DFT results

tetragonal NbO2 (No. 88), biaxial ε∥ = -1.5%, (001) plane
functional: DFT-PBEsol
strain along the (001) plane normal: 1.290 %

hexagonal Ag3Mg (No. 194), cell parameters taken from MgCd3
functional: PBE+D3(BJ)
density of states at the Fermi energy: 0.261 states/eV per atom

orthorhombic NbAgO3 (No. 63)
functional: DFT-PBEsol
unit cell dimension a: 7.741 Å
cell length b: 7.825 Å
c-axis lattice parameter: 7.845 Å
ρ: 6.955 g/cm3
mean nearest-neighbour (NN) spacing: 2.076 Å
smallest first-neighbour distance of silver: 2.345 Å
expt.: NbAgO3 (perovskite type): density 6.782 g/cm³ (X-ray cell volume)

In4Al2B2Sb3As5 (Amm2), +3.38% shear strain between [100] and [010]
functional: DFT-PBEsol
strain energy: 1.787 meV/atom
shear stress τ: 0.665 GPa

tetragonal BaTiO3 (P4mm), +2.4% uniaxial strain along [110], other dimensions held
functional: DFT-PBEsol
strain energy: 6.912 meV/atom
axial stress under uniaxial loading (tensile positive): 7.362 GPa

hexagonal Ga3RuGd2 (No. 194)
functional: PBE+U
V/N: 19.4 Å³/atom

NbAs (I41md)
functional: DFT-PBEsol
V/N: 17.1 Å³/atom
expt.: volume 17.39 Å³/atom (diffraction)

orthorhombic SnSi2O6 (No. 21), external pressure of 2.5 GPa
functional: DFT-PBE
V/N: 16.1 Å³/atom